Computed values

Compound; Symmetry; Case; Method; Remark; Result; measured
Br1 I2 Pb1 Rb1; Pmmm, no. 47; at a pressure of 8 GPa; PBEsol; -; calculated minimum direct band gap 1.421 eV; -
C5 Ge1 Si4; Cm, no. 8; uniaxial [010] strain of +1.5%; PBE; -; "E_strain 3.120 meV per atom; uniaxial tensile stress (negative in compression) 6.226 GPa"; -
Ge4 S1 Se7; C2, no. 5; -; r2SCAN+D3(BJ); -; hole effective mass (harmonic mean over directions) 0.537 m_e; -
Al4 Ga1 P2 Sb3; R3m, no. 160; -2.25% (10-10) biaxial strain; PBEsol; -; "lattice parameter c 49.87 Å; calculated density 4.070 g cm⁻³; average distance from each atom to its closest neighbor 2.470 Å; minimum first-shell distance around P 2.344 Å; first-shell P bond distance (max.) 2.492 Å; lattice strain perpendicular to the (10-10) planes 1.639 %"; -
Sc3In3AlN7; Cm; -; r2SCAN; -; electron band mass 0.52 m_e; -
Mg1 O2 Sn1; P4mm, no. 99; -; LDA; -; V/N 17 Å3/atom; -
Bi2 Sb2 Se1 Te5; Cm, no. 8; -; PBE+D3(BJ); -; "minimum first-shell distance around Te 2.965 Å; first-shell Te bond distance (max.) 3.245 Å"; -
Cr2 Na1 S4; P2/m, no. 10; -; PBE; -; net magnetization 0.7 μB/atom; -
tetragonal PbTiO3; P4mm, no. 99; -; PW91; -; calculated band-gap energy 1.7 eV; -
MgZn4S3Se2; R3m; -; vdW-DF-cx; -; V/N 22 Å3/atom; -
Bi1 In2; P6/mmm, no. 191; -; PBE; -; V/N 30 Å3/atom; -
Mo7 N8 W1; P3m1, no. 156; -; PBE; -; "lattice parameter a 5.744 Å; lattice parameter c 5.667 Å; calculated density 9.922 g cm⁻³; average distance from each atom to its closest neighbor 2.148 Å; minimum first-shell distance around N 2.125 Å; first-shell N bond distance (max.) 2.223 Å"; -
Ge2 Mg1 O5 Ti1; P3m1, no. 156; -; rVV10; -; V/N 14 Å3/atom; -
PbHg2STe2; P3m1; -; LDA; -; V/N 33 Å3/atom; -
LaAs3O8; Cm; -; HSE06@PBE; -; calculated band-gap energy 3.7 eV; -
Cu3 Ga1 In2 O6; P-3m1, no. 164; -; MACE-MPA-0 (machine-learned potential); -; "elastic modulus C44 23.13 GPa; ν (Hill average) 0.354; longitudinal sound speed in the polycrystalline material 5.388 km s⁻¹; isotropic aggregate VS 2.560 km s⁻¹; Debye temperature (elastic) 360.9 K"; -
C1 Ge1 S1 Zn1; Pmm2, no. 25; -; r2SCAN; without LO-TO splitting; highest Γ-point phonon frequency 724 cm⁻¹; -
Al4 As3 Sb1; P-43m, no. 215; -; SCAN; -; "elastic modulus C44 52.95 GPa; ν (Hill average) 0.256; empirically estimated Vickers hardness 6.239 GPa; longitudinal sound speed in the polycrystalline material 5.699 km s⁻¹; isotropic aggregate VS 3.266 km s⁻¹; Debye temperature (elastic) 372.7 K"; -
Co2 Ni1 P2 Pd1; P-62m, no. 189; -; LDA; -; density of states within about 0.4 eV of the Fermi energy 0.579 states/eV per atom; -
Ir1 Ru3; Imm2, no. 44; -1.6% (100) biaxial strain; PBEsol; -; "first-shell Ru bond distance (max.) 2.729 Å; lattice strain perpendicular to the (100) planes 1.112 %"; -
Cu12 Sb1 Sn3; Pmm2, no. 25; -; PBE; -; density of states within about 0.4 eV of the Fermi energy 0.254 states/eV per atom; -
Pd3Co5Si8; Cm; -; PBE; -; density of states within about 0.4 eV of the Fermi energy 0.337 states/eV per atom; -
Au3Ag2In2Sn2; Imm2; -1.5% biaxial strain in the (100) plane; PBE; -; "first-shell Au bond distance (max.) 2.909 Å; lattice strain perpendicular to the (100) planes 2.028 %"; -
Ga1 In1 O6 Sc2; P-3m1, no. 164; -2% (0001) biaxial strain; PBEsol; -; lattice strain perpendicular to the (0001) planes 1.248 %; -
ScVSiGe; Pmc21; -2.4% biaxial strain in the (100) plane, other dimensions held; rVV10; -; calculated band-gap energy 0.0 eV; -
β-HGaO2; Pmn21, no. 31; +1% (001) biaxial strain; HSE06@PBE; -; calculated band-gap energy 4.9 eV; HGaO2 (α, orthorhombic, Pnma): optical gap 5.27 eV (direct allowed, sol-gel film on quartz annealed at 300 C, UV-VIS absorption)
Ir1 Ni1 Si4; P4/mmm, no. 123; -; LDA; -; V/N 14 Å3/atom; -
Mg1 Mn6 Sn6; P6/mmm, no. 191; -1.5% (0001) biaxial strain; PBEsol; -; "density of states within about 0.4 eV of the Fermi energy 0.613 states/eV per atom; spin polarization P close to the Fermi level -25.57 %; largest local magnetic moment (spin contribution) 2.266 μB; E_strain 7.062 meV per atom; average of the two in-plane principal stresses (tension taken as positive) -4.397 GPa"; unstrained Mg1 Mn6 Sn6 (P6/mmm): ordered moment 2.32 μB (powder, for Mn, 2 K, neutron diffraction)
C7 Si6 Zr1; R3m, no. 160; -; MACE-MPA-0 (machine-learned potential); -; E_f -0.1 eV/atom; -
F1 K2 O3 P1; Pnma, no. 62; uniaxial [100] strain of +2.4%, laterally clamped; r2SCAN; -; "E_strain 1.026 meV per atom; uniaxial tensile stress (negative in compression) 1.233 GPa"; -
As1 Ga1 In1 P1; R3m, no. 160; -; PBE; -; E_f -0.3 eV/atom; -
Se1 Te4 Zn5; Imm2, no. 44; -; r2SCAN; -; hole effective mass (harmonic mean over directions) 0.253 m_e; -